DFT results

| Compound | Space group | Case | Method | Result | experiment |
|---|---|---|---|---|---|
| Y16Hf15SiO56 | R-3m | - | r2SCAN | density 7.40 g/cm³; energy above competing phases 44 meV/atom; cohesive energy 7.50 eV/atom | - |
| chalcopyrite CuBS2 | - | - | r2SCANh | calculated least direct gap 2.60 eV; density 4.09 g/cm³; energy above competing phases -47 meV/atom | band gap 3.61 eV (powder, UV-Vis diffuse reflectance) |
| K2Zn5As4 | Cmcm | - | HSE06 | calculated band gap 1.07 eV | - |
| V5Se8 | C2/m | - | LAK | calculated band gap in LAK 0.00 eV | - |
| Au4Tl3Sn4(011) | Immm | - | r2SCAN | adsorption energy of whole NH3 in r2SCAN -0.39 eV | - |
| Zn15CrHf16O48 | P1 | - | r2SCAN | volume 11.8 Å³ per atom | - |
| Sr2Si5N8 | Pmn21 | - | HSE06 | calculated least direct gap 4.52 eV; calculated band gap with spin-orbit coupling 4.47 eV | optical gap 4.68 eV (at an unstated temperature, by diffuse reflection, on a powder), optical gap 4.4 eV (approximate, reflection spectrum) |
| SmNiZn2(112) | Cmcm | no spin | r2SCAN | work function 3.75 eV | - |
| La3ZnN(221) | Pm-3m | - | r2SCAN | surface energy 0.84 J/m² | - |
| In32SiP31(311) | P-43m | - | r2SCAN+rVV10 | surface energy 0.98 J/m² | - |
| Sr4Zn3Ge(001) | Pmm2 | sites: 1 | RPA, on RPBE's structures | adsorption energy of N in the RPA -0.81 eV | - |
| W2N | P63/mmc | - | r2SCAN | bulk modulus 375 GPa | - |
| Mn16TiSi15O48 | P1 | - | r2SCAN+U | formation energy -2.71 eV per atom | - |
| Sc4SiTe3 | P2/c | - | r2SCAN | magnetic moment 0.00 μB per atom | - |
| Ni5Sn | C2/m | - | r2SCAN | bulk modulus 188 GPa | - |
| SrB2S4 | R-3 | - | r2SCAN | density 2.49 g/cm³; energy above competing phases 9 meV/atom; cohesive energy 4.78 eV/atom | - |